Calculated properties

## PtMn<sub>3</sub> [Pm-3m]
SevenNet-l3i5 (machine-learned potential) results
average volume per atom: 12.4 Å3/atom
observed: volume 14.08 Å³/atom (diffraction)

## TiSiC<sub>2</sub> [P3m1], (11-20)-plane biaxial strain: -1%
MACE-MPA-0+D3(BJ) (machine-learned potential) results
average volume per atom: 11.4 Å3/atom

## HgCuSTe [R3m]
PET-OMat-S (machine-learned potential) results
average volume per atom: 25.5 Å3/atom

## HfTiO4 [Pmn21]
MACE-MPA-0 (machine-learned potential) results
average volume per atom: 19.2 Å3/atom

## GeSi<sub>2</sub>N<sub>4</sub> [Cc], (001)-plane biaxial strain: -0.75%
GFN1-xTB (tight binding) results
average volume per atom: 10.8 Å3/atom

## GaB5N3P3 [Amm2], at 1 GPa
PBE+D3(BJ) results
average volume per atom: 12.6 Å3/atom

## SnTi<sub>3</sub>Se<sub>8</sub> [P-4]
GGA-PBEsol results
remark: doubtful
average volume per atom: 27.5 Å3/atom

## CuAuGe2 [Pmn21]
GGA-PBE results
average volume per atom: 18.4 Å3/atom

## TaW [Cmmm], [010] axis strained uniaxially by +2%
SevenNet-0 (machine-learned potential) results
average volume per atom: 17.2 Å3/atom

## Mn6InGaN2 [P4/mmm], -4.5% biaxial strain in the (001) plane
GGA-PBEsol results
average volume per atom: 10.3 Å3/atom

## wurtzite SiGe [P63mc], at 2 GPa
GGA-PBEsol results
average volume per atom: 20.7 Å3/atom

## Ga<sub>3</sub>InAs<sub>3</sub>Sb [Cm]
PBE+D3(BJ) results
remark: doubtful: the cell isn't fully relaxed
average volume per atom: 25.9 Å3/atom

## Ba<sub>3</sub>Sn<sub>2</sub>TiO<sub>9</sub> [P4/mmm], (100)-plane biaxial strain: +0.8%
PET-MAD-S 1.6+D3(BJ) (machine-learned potential) results
average volume per atom: 13.7 Å3/atom

## YTaO<sub>4</sub> [P2<sub>1</sub>], (001)-plane biaxial strain: -2%
GGA-PBEsol results
average volume per atom: 11.5 Å3/atom
observed: unstrained YTaO4 (P2/c): volume 12.25 Å³/atom (diffraction)

## CaZnNI [R3m]
SevenNet-0 (machine-learned potential) results
average volume per atom: 21.1 Å3/atom

## Ti3Ta2Al11 [P4mm]
GGA-PBEsol results
average volume per atom: 15.6 Å3/atom

## Ge<sub>2</sub>SbGaS<sub>5</sub> [P3m1]
rev-vdW-DF2 results
average volume per atom: 20.8 Å3/atom

## In2NAs [R3m]
GGA-PBE results
average volume per atom: 22.3 Å3/atom

## CsVW<sub>2</sub>O<sub>9</sub> [Cccm]
PBE+U results
average volume per atom: 14.1 Å3/atom

## SnPtCo<sub>2</sub>O<sub>4</sub> [C2/m], (001)-plane biaxial strain: -0.8%
GGA-PBEsol results
average volume per atom: 10.7 Å3/atom

## PdTe<sub>2</sub> [P-3m1], at p = 8 GPa
r²SCAN results
average volume per atom: 22.6 Å3/atom
observed: PdTe2 (P-3m1) at ambient pressure: volume 23.90 Å³/atom (113 K, diffraction)

## Cu3Sn4O12 [Im-3]
r²SCAN results
average volume per atom: 11.5 Å3/atom

## Pb<sub>3</sub>H<sub>5</sub>Br [Cmc2<sub>1</sub>], at p = 4.5 GPa
GGA-PBEsol results
average volume per atom: 14.8 Å3/atom

## MoZrSe<sub>4</sub> [P-6m2], (0001)-plane biaxial strain: +2%
GFN1-xTB (tight binding) results
remark: doubtful: it relaxed to a cell whose proportions differ from the given one's by over 8%
average volume per atom: 22.7 Å3/atom